According to r2SCAN+rVV10, Zr₃O₄TeS (space group I4mm) has a mass density of 6.04 g cm⁻³, a formation energy with respect to competing phases of 66 meV atom⁻¹ and a cohesive energy of the solid of 6.84 eV atom⁻¹.
According to PBE, BaTi6S8 (space group R-3) has a ΔEf of -1.45 eV atom⁻¹.
According to r2SCAN, CrGe (space group P2₁3) has a bulk modulus B of 75 GPa.
At the PBEsol+U+V (U and V by linear response) level, tetragonal perovskite KCrF₃ (element: Cr) shows a maximum local magnetic moment (PBEsol+U+V) of 3.10 Bohr magnetons.
At the r2SCAN level, LiBeF3 (space group R-3c) shows a mass density of 2.61 g cm⁻³, a formation energy with respect to competing phases of 84 meV atom⁻¹ and a cohesive energy of the solid of 4.90 eV atom⁻¹.
At the r2SCAN level, SrCaNb2O6 (space group Pmm2) shows a ΔEf of -2.86 eV atom⁻¹.
At the r2SCAN level, Mn₂FeZn (space group I4̄m2) shows a magnetic moment of 0.47 Bohr magnetons per atom.
According to PBEsol+DMFT at 600 K with a fixed double counting, ScTaFe₄ (space group F4̄3m) (double counting: fixed, kelvin: 600) has a relative DMFT spectral weight of the magnetic ions at the poorer gap edge (taken as 0 for no gap or a gap set by a wide band) of 0.0 %.
In experiments on LiCaPO4 (P31c), the volume is 11.63 Å³/atom (diffraction). At the r2SCAN level, LiCaPO₄ (space group P31c) shows an average volume per atom of 11.6 A^3/atom.
At the r2SCAN level, MgFeNi₆C (space group F4̄3m) shows a max. atomic moment of 3.44 Bohr magnetons, a volume magnetization μ0M of 0.66 T, an abs((N_↑ − N_↓)/(N_↑ + N_↓)) at EF of 5 % and an energy advantage of parallel spin alignment over the best alternative arrangement of 7 meV per magnetic atom.
According to r2SCAN, LiMg₂AlGe₂ (space group P4̄m2) has a mass density of 3.21 g cm⁻³, a formation energy with respect to competing phases of 76 meV atom⁻¹, a cohesive energy of the solid of 3.00 eV atom⁻¹ and a D(EF) of 0.06 per eV per atom.
At the PBE level, Li₇CuO₃(O₂)₄ (space group Cm) shows a mass density of 2.58 g cm⁻³, a formation energy with respect to competing phases of 65 meV atom⁻¹, a cohesive energy of the solid of 3.66 eV atom⁻¹ and a D(EF) of 0.29 per eV per atom.
According to r2SCAN+rVV10, Na₂CeAs₂ (space group P3̄m1) has an average volume per atom of 25.3 A^3/atom.
In the lab, YAgSe2 (orthorhombic, AgErSe2 type, P212121) shows a density of 5.79 g/cm³ (X-ray density). At the HSEsol level, YAgSe₂ (space group P3̄m1) shows a calculated min. direct gap of 2.20 eV, a mass density of 6.33 g cm⁻³ and a formation energy with respect to competing phases of 30 meV atom⁻¹.
At the r2SCAN level, Lu₂AgF₇ (space group Cmc2₁) shows a ΔEf of -3.70 eV atom⁻¹.
At the r2SCAN level, YCu2Si2 (space group P4/nmm) shows a ΔEf of -0.56 eV atom⁻¹.
At the HSE06 level, ordered Cs₀.₅Li₁.₅Te (space group P4/nmm) shows a calculated min. direct gap of 3.06 eV.
In experiments on LuOCl (phase not stated), the formation enthalpy is -227 kcal/mol (298 K). At the r2SCAN+rVV10 level, LuOCl (space group P4/nmm) shows a ΔEf of -3.40 eV atom⁻¹.
According to r2SCAN, Al(OH)F₂ (space group C2/m) has a bulk modulus B of 61 GPa.
According to r2SCAN+rVV10, TcBr₃ (space group R3̄c) has a mass density of 5.73 g cm⁻³, a formation energy with respect to competing phases of 97 meV atom⁻¹, a cohesive energy of the solid of 3.21 eV atom⁻¹ and a D(EF) of 0.34 per eV per atom.
At the r2SCAN+rVV10 level, Tl2Hg3Ge2Se8 (space group P222) shows an average volume per atom of 28.0 A^3/atom.
At the r2SCAN level, NaInF₄ (space group P3) shows an average volume per atom of 11.1 A^3/atom.
At the r2SCAN+U fit to orders, Monte Carlo level, MnVO₄ (space group I4₁md) (transition: Curie) shows a Curie temperature TC by total-energy mapping of 216 K.
According to r2SCAN+U, Na₃Mn₂O₅ (space group P1̄) has an average volume per atom of 10.4 A^3/atom.